Computed values

When the (100) face of orthorhombic Mo₈N₁₈Ta₃ [Amm2] is calculated with r²SCAN, the surface energy σ is 2.2 J m⁻².
When Mg27Cd8SnTe36 [P-4m2] is calculated with r2SCAN, without spin-orbit coupling, averaged at 300 K, over all directions, the mean hole effective mass mh* is 1.56 m₀.
When triclinic Gd₄LuO₁₂Sc₃ [P1̄] (site: Gd1) is calculated with an estimate of Ce³⁺'s light (PBEsol ΔSCF and a learned potential's force constants), the estimated Stokes shift of the Ce³⁺ emission is 0.38 eV and the estimated FWHM of each of the two Ce³⁺ emission bands at 300 K is 266 meV.
When InGaAl2Sb4 [I-42m] is calculated with HSE06+D3, the volume is 29 A^3/atom.
When orthorhombic AgHf [Cmcm] is calculated with r²SCAN, the mass density is 12.12 g cm⁻³, the cohesive energy Ec is 4.55 eV per atom and the electronic density of states at the Fermi level N(EF) is 0.886 per eV per atom.
We ran r²SCAN on the (130) surface of YScS3 [Cmcm] and found that its surface energy σ is 0.7 J m⁻².
We ran GGA-PBEsol on BaCuGeN [P4/nmm] and found that its volume is 19 A^3/atom.
We ran r²SCAN on monoclinic thallium bismuth disulfide [C2/m] and found that its mass density is 7.25 g cm⁻³, its energy relative to the most stable decomposition products is 32 meV per atom and its cohesive energy Ec is 3.03 eV per atom.
We ran r²SCAN on the (311̄) face of monoclinic CuGdHg₇S₈Se₈Zn₇ [Cm] and found that its surface energy σ is 0.3 J m⁻².
When Zr2InSn3H4 [C2] is calculated with r²SCAN, the volume is 16 A^3/atom.
We ran r²SCAN on orthorhombic B₈Pt₂Ti₅ [Immm] and found that its volume is 10 A^3/atom.
We ran RPA, on RPBE's structures on the (010) face of orthorhombic GaMg₄NbRh₄ [Cmmm] (sites: 2) and found that its RPA adsorption energy of CO is -0.27 eV.
When orthorhombic GeLaSn [Cmcm] is calculated with r²SCAN, the formation enthalpy is -0.7 eV per atom.
We ran r²SCAN on the (100) face of monoclinic O₆Sn₅ [C2/c] and found that its surface energy σ is 0.1 J m⁻².
When tetragonal FeHfPt₂ [I4/mmm] is calculated with r²SCAN, the mass density is 16.64 g cm⁻³, the energy relative to the most stable decomposition products is 51 meV per atom, the cohesive energy Ec is 6.44 eV per atom and the electronic density of states at the Fermi level N(EF) is 0.44 per eV per atom.
We ran r2SCAN+rVV10 on half-Heusler ErNiSb and found that its volume is 20 A^3/atom. Experimentally, it has a volume of 20.55 Å³/atom (diffraction).
When cubic AlNi₂Si [Fm3̄m] is calculated with r²SCAN, the volume is 11 A^3/atom.
We ran RPBE against the same mixture relaxed again on rhombohedral As₈CuPd₃ [R3̄] (compare: mixture) and found that its energy above the competing-phase mixture (RPBE) is 49 meV per atom.
When the (110) face of orthorhombic AlGa₂N₃ [Cmc2₁] is calculated with r2SCAN+rVV10, the surface energy σ is 2.4 J m⁻².
We ran HSE on orthorhombic AsLaTe [Pnma] and found that its calculated electronic band gap is 0.4 eV.
We ran r²SCAN on orthorhombic BeGa₂O₄ [Pnma] and found that its modulus of rigidity is 115 GPa and its modulus of elasticity is 293 GPa.
We ran HSE on M'-type thulium orthotantalate (remark: 4f levels left out) and found that its calculated electronic band gap is 5.7 eV.
When orthorhombic AgGaMg₂Te₅Zn [C222₁] is calculated with r2SCAN+rVV10, the mass density is 4.98 g cm⁻³, the energy relative to the most stable decomposition products is 16 meV per atom and the cohesive energy Ec is 3.03 eV per atom.
When triclinic Ba₂₅F₅₄Sn [P1] is calculated with r²SCAN, the volume is 20 A^3/atom.